Calculated properties

We ran HISS on monoclinic PtSeSO$_{8}$ (space group Cm, no. 8) ((010) plane strained biaxially by +1.6%, remaining dimensions unchanged) and found that its calculated minimum direct band gap is 4.616 eV.
We ran LDA on NbPO5 (space group P4/nmm) (on the lattice of NbAsO5) and found that its calculated minimum direct band gap is 3.264 eV.
When monoclinic ordered BiSbSe$_{0.5}$S$_{0.5}$Te$_{2}$ (space group P2/m, no. 10) is calculated with SCAN0, the calculated minimum direct band gap is 1.027 eV.
When rhombohedral PtMnO$_{3}$ (space group R$\bar{3}$, no. 148) is calculated with RS-DDH, the calculated minimum direct band gap is 2.132 eV and the max. atomic spin moment m$_{s}$ is 4.456 μ_B.
We ran r²SCAN on tetragonal ZrAlNaO$_{4}$ (space group I$\bar{4}$, no. 82) and found that its calculated minimum direct band gap is 4.894 eV.
When brookite TiO2 (space group Pbca) (+0.8% uniaxial strain along [001]) is calculated with PBEsol, the calculated minimum direct band gap is 2.350 eV. When unstrained TiO2 (brookite, Pbca) is measured, the band gap is 3.2 eV (approximate).
We ran PBEsol+D3(BJ) on elpasolite InNaCs$_{2}$Cl$_{6}$ and found that its calculated minimum direct band gap is 2.969 eV. When InNaCs2Cl6 (Fm-3m) is measured, the optical gap is 4.9 eV (powder, UV-vis absorption).
We ran HSE06 on NaGaS2 (space group P-3m1) (on the lattice of NaInS2) and found that its calculated minimum direct band gap is 2.592 eV.
When rhombohedral Sn$_{2}$RbCsO$_{3}$ (space group R$\bar{3}$m, no. 166) (at a pressure of 1.5 GPa) is calculated with HSE06, the calculated minimum direct band gap is 1.623 eV.
We ran AM05 on rhombohedral ordered Mg$_{0.5}$Hg$_{0.5}$O (space group R$\bar{3}$m, no. 166) (at a pressure of 4 GPa) and found that its calculated minimum direct band gap is 2.346 eV.
When vacancy-ordered double perovskite ZrCs$_{2}$Br$_{6}$ (space group Fm$\bar{3}$m, no. 225) is calculated with evGW0@r2SCAN, the calculated minimum direct band gap is 5.546 eV. In the lab, ZrCs2Br6 (Fm-3m) shows an optical gap of 3.76 eV (nanostructure, UV-visible absorption onset).
We ran MVS on rhombohedral LuNa$_{3}$Br$_{6}$ (space group R3, no. 146) and found that its calculated minimum direct band gap is 5.869 eV.
When rhombohedral TlPF$_{6}$ (space group R$\bar{3}$m, no. 166) is calculated with GW (G₀W₀@PBEsol), the calculated minimum direct band gap is 9.624 eV.
When rhombohedral ordered In$_{0.8}$Ga$_{0.2}$P$_{0.2}$As$_{0.8}$ (space group R3m, no. 160) ((0001) plane strained biaxially by +4.5%, remaining dimensions unchanged) is calculated with HISS, the calculated minimum direct band gap is 0.452 eV, the strain energy per atom is 50.41 meV/atom and the half-trace of the in-plane stress tensor (compression negative) is 6.159 GPa.
When rhombohedral SnCdAsSb (space group R3m, no. 160) (at the lattice parameters of ZnSnAsSb) is calculated with HSE06 (remark: doubtful), the calculated minimum direct band gap is 0.322 eV.
When tetragonal CuNa$_{2}$RbO$_{2}$ (space group I4mm, no. 107) (at the lattice parameters of KNa$_{2}$CuO$_{2}$) is calculated with LDA, the calculated minimum direct band gap is 1.919 eV.
When orthorhombic SnCdPAs (space group I2$_{1}$2$_{1}$2$_{1}$, no. 24) is calculated with HSE06, the calculated minimum direct band gap is 0.711 eV.
When monoclinic SnMg$_{2}$S$_{3}$O (space group Cm, no. 8) is calculated with HSE06, the calculated minimum direct band gap is 1.333 eV.
We ran HSE06 on tetragonal AgCs$_{5}$Cl$_{4}$ (space group I4/mmm, no. 139) (+1.6% strain applied along the [001] axis) and found that its calculated minimum direct band gap is 1.883 eV, its strain energy per atom is 0.738 meV/atom and its uniaxial stress σ (positive in tension) is 0.309 GPa.
We ran vdW-DF on trigonal Al$_{2}$S$_{3}$ (space group P3m1, no. 156) (at the lattice parameters of Al$_{2}$Se$_{3}$) and found that its calculated minimum direct band gap is 2.151 eV. As measured, unstrained Al2S3 (P61) has a band gap of 4.1 eV.
We ran HISS on monoclinic ordered Cd$_{0.2}$Mg$_{0.6}$Zn$_{0.2}$S$_{0.4}$Te$_{0.6}$ (space group Cm, no. 8) ((001) in-plane biaxial strain of -2.4%) and found that its calculated minimum direct band gap is 2.545 eV.
When AgInCl₄ (space group #82) is calculated with PBEsol, the calculated minimum direct band gap is 2.484 eV.
When rhombohedral ordered Mg$_{0.4}$Zn$_{0.6}$S$_{0.8}$Te$_{0.2}$ (space group R3m, no. 160) is calculated with HSE06, the calculated minimum direct band gap is 1.142 eV.
We ran TASK on tetragonal SnCa$_{3}$Se$_{4}$ (space group P4/mmm, no. 123) ((001) plane strained biaxially by -2.4%, remaining dimensions unchanged) and found that its calculated minimum direct band gap is 0.724 eV.